Simulation summary

CoFeLaC2 (I-4m2) by r²SCAN → shear modulus G 99.2 GPa, Young's modulus 252 GPa, Poisson's ratio 0.27, ρ 7.58 g/cm^3, bulk modulus of elasticity 178 GPa, universal anisotropy index A^U 0.81
Ba2SiTe4 (P2_1/m) by r2SCAN+rVV10 → shear modulus G 11.9 GPa, Young's modulus 31.1 GPa, Poisson's ratio 0.30, ρ 5.20 g/cm^3, bulk modulus of elasticity 25.9 GPa, universal anisotropy index A^U 2.8 [expt.: density 5.22 g/cm³ (monoclinic)]
CuPt-type GaInP2 by r²SCAN → shear modulus G 42.8 GPa, Young's modulus 108 GPa, Poisson's ratio 0.26, ρ 4.45 g/cm^3, bulk modulus of elasticity 75.4 GPa, universal anisotropy index A^U 0.51
ScCu5 (P6/mmm) by r²SCAN → shear modulus G 53.6 GPa, Young's modulus 142 GPa, Poisson's ratio 0.32, ρ 7.34 g/cm^3, bulk modulus of elasticity 133 GPa, universal anisotropy index A^U 0.05
C5H4O3 (P2_1/c) by r2SCAN+rVV10 → shear modulus G 6.7 GPa, Young's modulus 17.6 GPa, Poisson's ratio 0.31, ρ 1.65 g/cm^3, bulk modulus of elasticity 13.8 GPa, universal anisotropy index A^U 8.0
InCu2Mg2 (P4/mbm) by r²SCAN → shear modulus G 37.7 GPa, Young's modulus 96.1 GPa, Poisson's ratio 0.27, ρ 5.62 g/cm^3, bulk modulus of elasticity 69.2 GPa, universal anisotropy index A^U 1.1
La4AsP2Se (P2/m) by r2SCAN+rVV10 → shear modulus G 45.7 GPa, Young's modulus 115 GPa, Poisson's ratio 0.25, ρ 5.69 g/cm^3, bulk modulus of elasticity 76.9 GPa, universal anisotropy index A^U 0.99
GaHfRh2 (I4/mmm) by r²SCAN → shear modulus G 84.3 GPa, Young's modulus 223 GPa, Poisson's ratio 0.32, ρ 12.3 g/cm^3, bulk modulus of elasticity 206 GPa, universal anisotropy index A^U 0.63
AlPd3Y4 (Pmm2) by r²SCAN → shear modulus G 24.7 GPa, Young's modulus 67.3 GPa, Poisson's ratio 0.36, ρ 6.33 g/cm^3, bulk modulus of elasticity 79.9 GPa, universal anisotropy index A^U 0.78
La2CaO2 (I4/mmm) by r2SCAN+rVV10 → shear modulus G 20.5 GPa, Young's modulus 50.2 GPa, Poisson's ratio 0.23, ρ 3.87 g/cm^3, bulk modulus of elasticity 27.2 GPa, universal anisotropy index A^U 1.5
W4VSi3 (I4/mcm) by r²SCAN → shear modulus G 144 GPa, Young's modulus 368 GPa, Poisson's ratio 0.28, ρ 13 g/cm^3, bulk modulus of elasticity 276 GPa, universal anisotropy index A^U 0.03
Fe5CoAl6 (P2/m) by r²SCAN → shear modulus G 75.8 GPa, Young's modulus 188 GPa, Poisson's ratio 0.24, ρ 5.61 g/cm^3, bulk modulus of elasticity 116 GPa, universal anisotropy index A^U 2.8
InAgPdMg (F-43m) by r²SCAN → shear modulus G 32.8 GPa, Young's modulus 88.8 GPa, Poisson's ratio 0.35, ρ 8.36 g/cm^3, bulk modulus of elasticity 102 GPa, universal anisotropy index A^U 3.6
In7Mg (Fm-3m) by r²SCAN → shear modulus G 7.4 GPa, Young's modulus 20.9 GPa, Poisson's ratio 0.42, ρ 6.79 g/cm^3, bulk modulus of elasticity 43.8 GPa, universal anisotropy index A^U 0.13
Y4PtAl3 (Pmm2) by r²SCAN → shear modulus G 36.1 GPa, Young's modulus 92.5 GPa, Poisson's ratio 0.28, ρ 5.43 g/cm^3, bulk modulus of elasticity 68.5 GPa, universal anisotropy index A^U 1.5
SnInCa (P6_3/mmc) by r²SCAN → shear modulus G 24.5 GPa, Young's modulus 61.4 GPa, Poisson's ratio 0.25, ρ 5.27 g/cm^3, bulk modulus of elasticity 39.1 GPa, universal anisotropy index A^U 0.33
Rh2La3 (R-3) by r²SCAN → shear modulus G 11.5 GPa, Young's modulus 32.2 GPa, Poisson's ratio 0.41, ρ 7.81 g/cm^3, bulk modulus of elasticity 57.2 GPa, universal anisotropy index A^U 0.39
NiCo3 (C2/m) by r²SCAN → shear modulus G 77.0 GPa, Young's modulus 207 GPa, Poisson's ratio 0.34, ρ 9.15 g/cm^3, bulk modulus of elasticity 218 GPa, universal anisotropy index A^U 3.9
Au2S (Cmcm) by r²SCAN → shear modulus G 11.2 GPa, Young's modulus 31.7 GPa, Poisson's ratio 0.42, ρ 9.88 g/cm^3, bulk modulus of elasticity 62.2 GPa, universal anisotropy index A^U 12 [expt.: Au2S (cubic cuprite-type, Pn-3m): bulk modulus 16.4 GPa (powder, 300 K, diamond-anvil cell synchrotron XRD); Au2S (cubic, Pn-3m): density 11 g/cm³ (298 K)]
ZnPt4Pd4 (I4/mmm) by r²SCAN → shear modulus G 62.9 GPa, Young's modulus 172 GPa, Poisson's ratio 0.37, ρ 15.7 g/cm^3, bulk modulus of elasticity 216 GPa, universal anisotropy index A^U 0.87
Ba2Mg2Sb3 (C2/m) by r2SCAN+rVV10 → shear modulus G 24.6 GPa, Young's modulus 60.8 GPa, Poisson's ratio 0.23, ρ 4.80 g/cm^3, bulk modulus of elasticity 37.8 GPa, universal anisotropy index A^U 0.24
CrZr3Se8 (R-3m) by r2SCAN+rVV10 → shear modulus G 12.6 GPa, Young's modulus 33.7 GPa, Poisson's ratio 0.34, ρ 5.31 g/cm^3, bulk modulus of elasticity 30.2 GPa, universal anisotropy index A^U 9.9
V2O3F2 (P-1) by r2SCAN+U → shear modulus G 56.8 GPa, Young's modulus 137 GPa, Poisson's ratio 0.20, ρ 4.16 g/cm^3, bulk modulus of elasticity 62.6 GPa, universal anisotropy index A^U 1.6
Ru4LuB4 (I4_1/acd) by r²SCAN → shear modulus G 110 GPa, Young's modulus 290 GPa, Poisson's ratio 0.32, ρ 10.1 g/cm^3, bulk modulus of elasticity 262 GPa, universal anisotropy index A^U 0.05 [expt.: density 10.03 g/cm³ (measured density)]